First-principles data

According to PET-OMat-S (machine-learned potential), the (11-20) surface of MoCoNiSi3 (R3m) (3.8 Å film) has a surface formation energy of 1.57 J/m^2.
According to PBEsol, Fe substituting for Mo in a sheet of MoSe2 (25% Fe) has a VBM depth below vacuum of 4.59 eV.
At the PBE level, neutral antisite Al on the P sublattice in GaAl3PAs3 (No. 160) (32-atom simulation cell) (remark: doubtful: the moment doesn't fit the electron count, so bands are partly filled on this k-mesh) shows a computed largest spacing between adjacent energy levels near the Fermi level of 0.334 eV and a computed energy separation between the highest filled and lowest empty states of 0.000 eV.
At the PBE level, the (11-20) surface of NiAs-type ZrTe (P63/mmc) (3.7 Å film) shows a workfunction of 3.83 eV.
At the PBEsol level, the (11-20) surface of Pb2SeTe (R-3m) (9.0 Å film) shows a computed smallest direct gap of 0.911 eV. When bulk PbSe0.5Te0.5 (alloy, Fm-3m) is measured, the band gap is 0.3 eV (300 K, optical gap).
According to WC, a sheet of CdCl2-type CoCl2 (R-3m) (2 layers) has a net spin moment of 1.00 Bohr magnetons per atom.
At the PBE level, the (11-20) facet of nickel disilicide (NiSi2) (No. 164) (t_film = 4.3 Å) (remark: doubtful) shows a density of states within about 0.2 eV of the Fermi energy of 0.393 states/eV per atom.
According to PBE, a neutral vacancy on the Sc sublattice in ScAgO2 (No. 194) (32-atom simulation cell) has a M_tot per cell of 2.972 μ_B and a maximum atom-resolved spin moment of 0.313 μ_B.
According to HSE06@PBE, the (10-10) facet of low quartz (silica) (t_film = 15.9 Å) has a conduction band minimum below the vacuum level of 4.40 eV. In the lab, SiO2 (amorphous) shows an electron affinity of 0.9 eV (298 K).
According to HSE06@PBE, a neutral native O interstitial in ordered In1.5Al0.5O3 (No. 146) (40-atom simulation cell) has a computed largest spacing between adjacent energy levels near the Fermi level of 2.807 eV and a computed energy separation between the highest filled and lowest empty states of 2.807 eV.
At the PBE level, the VWMoSi6 (100) surface (No. 42) (t_film = 9.0 Å) shows a workfunction of 4.31 eV.
At the PBE+D3(BJ) level, a sheet of Ga2SeS (R3m) (2 layers) shows a mean nearest-neighbor separation of 2.419 Å, a thickness between the outermost atoms of 12.57 Å and an average layer spacing d_avg of 7.825 Å.